PBEsol run on metacinnabar (mercury sulfide) (remark: without LO-TO splitting) finished: highest optical phonon frequency at Γ = 167 cm-1 [measured: HgS (F-43m): highest zone-centre phonon = 177 cm⁻¹ (film, optical spectra)]
PBE0@PBE run on wurtzite zinc sulphide (#186), (0001)-plane biaxial strain: +1.5% finished: calculated minimum direct energy gap = 4.129 eV [measured: unstrained ZnS (2H, P63mc): band gap = 3.91 eV (2 K, gap at Gamma)]
PET-OMAD-S (machine-learned potential) run on trigonal Ga2AlP2Sb (#156) finished: G_VRH = 35.95 GPa, Hill-averaged Young's modulus = 91.71 GPa, elastic stiffness constant C11 = 119.5 GPa, elastic stiffness constant C12 = 45.32 GPa, elastic stiffness constant C13 = 36.76 GPa, elastic stiffness constant C33 = 136.8 GPa
GW (G0W0 from PBE) run on cubic boron arsenide (#216), (001) biaxial strain, ε∥ = +2.4%, ε⊥ = 0 finished: calculated minimum direct energy gap = 3.789 eV [measured: unstrained BAs (zinc blende, F-43m): smallest direct gap = 4.12 eV (300 K, spectroscopic ellipsometry)]
r2SCAN run on tetragonal NbRuRhCu (#99) finished: DOS near EF (about ±0.2 eV) = 0.394 states/eV per atom, average band velocity magnitude at EF = 4.434 10⁵ m/s, free-carrier plasma energy averaged over all directions = 4.121 eV, unscreened plasma energy in the basal plane = 4.407 eV, Drude plasma frequency for light polarized along c = 3.479 eV, (ρλ)_avg over directions = 14.79 10⁻¹⁶ Ω m²
HSEsol run on BeZnS2 (P-4m2), -3.6% uniaxial strain along [100], other dimensions held finished: calculated energy gap = 3.60 eV
r2SCAN run on trigonal RuIrAgMo (#156) finished: ρλ perpendicular to the c-axis = 6.250 10⁻¹⁶ Ω m², c-axis resistivity scaling figure of merit (ρ0λ) = 15.51 10⁻¹⁶ Ω m²
r2SCAN run on AuCu3-type YSn3 (#221) finished: electron-phonon resistivity at 300 K = 27.1 uOhm cm
r2SCAN run on rhombohedral ordered AlP0.5Sb0.5 (#160), keeping the Al2PAs lattice finished: calculated minimum direct energy gap = 1.159 eV
r2SCAN run on lonsdaleite-type tin finished: V/N = 35.3 A^3/atom [measured: Sn (I41/amd): volume = 27.05 Å³/atom (diffraction)]
WC run on cubic rubidium selenide (remark: doubtful) finished: hole conductivity effective mass (directional harmonic mean) = 2.432 m_0
PBEsol run on trigonal ordered Sc0.5In0.5N (#156), (0001)-plane biaxial strain: +2.4% finished: lattice parameter along the a axis = 3.615 Å, c-axis length = 5.226 Å, density = 5.274 g cm⁻³, average nearest-neighbor distance ⟨dNN⟩ = 2.119 Å, minimum distance from In to its nearest neighbors = 2.155 Å, maximum distance from In to its first-shell neighbors = 2.188 Å
PBEsol run on calcite-type magnesium carbonate finished: ΔEf = -2.14 eV per atom [measured: formation enthalpy = -1105 kJ/mol, or -2.291 eV/atom (298 K)]
PBEsol run on GaBPSb (P3m1), -4.5% uniaxial strain along [0001] finished: B0 = 107 GPa
PET-OMat-S (machine-learned potential) run on tetragonal Cd2SnSSe2 (#107) (remark: without LO-TO splitting) finished: highest optical phonon frequency at Γ = 206 cm-1
HSE03 run on tetragonal Lu2VPO8 (#119) finished: calculated energy gap = 4.36 eV